Calculated properties

Compound, Space group, Case, expt., Theory, Remark, Average volume per atom [Å3/atom]
MoAs, "P6_3/mmc, No. 194", -, -, PET-OMat-S (machine-learned potential), -, 16.3
YOs3B2, P6/mmm, -, -, GGA-PBEsol, -, 13.1
NaCd2AlTe4, "I-42m, No. 121", -, -, GGA-PBEsol, -, 34.0
MgPb3Sn2Se6, "P3m1, No. 156", +1% [11-20] uniaxial strain, -, GGA-PBEsol, -, 26.5
Co2In3, "P-3m1, No. 164", -, -, r²SCAN, doubtful, 17.9
Ti5Ni3Pd3Al, "Imm2, No. 44", at a pressure of 12 GPa, -, EAM (force field), doubtful: it relaxed to a cell whose proportions differ from the given one's by over 8%, 14.2
Fe2CrCSn, P4/mmm, -, -, HSE, doubtful, 14.1
CuAlS2, Cm, -, CuAlS2 (I-42d): volume = 18.38 Å³/atom (diffraction), r²SCAN, -, 18.5
MgNiSn2O6, "R3, No. 146", ferromagnetic configuration, -, PBEsol+U, -, 11.2
Mg2SeTe, "Pmn2_1, No. 31", "Pm ordering, 50% unlike pairs", -, HSE, -, 29.7
TiRh2Al5, "Cm, No. 8", -, -, GGA-PBEsol, -, 14.7
Nb2TiCrN4, Imma, -, -, SevenNet-l3i5 (machine-learned potential), -, 10.1
CuInOTe, "P4/nmm, No. 129", -, -, SevenNet-l3i5 (machine-learned potential), -, 18.3
V5Pd, "C2/m, No. 12", biaxially strained by -0.75% in the (001) plane, -, PET-OMAD-S (machine-learned potential), -, 13.1
Ru3Si, "Fm-3m, No. 225", -, -, SCAN+rVV10, -, 13.3
AcCd2BiO6, "R3, No. 146", -, -, MACE-MPA-0 (machine-learned potential), -, 15.9
CuAl, "Pm-3m, No. 221", -, CuAl (C2/m): volume = 14.03 Å³/atom (diffraction), PET-OMat-S (machine-learned potential), -, 13.2
Nb3ZnIn2, "P4/mmm, No. 123", -, -, PET-MAD-S 1.6 (machine-learned potential), -, 18.4
Ni3AuSn2, P63/mmc, +0.75% biaxial strain in the (0001) plane, -, r²SCAN, -, 16.7
Sc3C2, R-3m, at 10 GPa, -, GGA-PBEsol, -, 14.5
Ag2FeGeSe4, "Pmn2_1, No. 31", -, -, r²SCAN, not the ground state, 24.8
Hg4SiGe3, "R3m, No. 160", -, -, GGA-PBEsol, -, 25.5
HfSnS2Te2, "Imma, No. 74", biaxially strained by -1.2% in the (001) plane, -, r²SCAN, -, 27.8
Zn2Cd2S2SeTe, C2, -, -, PET-OMat-S (machine-learned potential), -, 26.2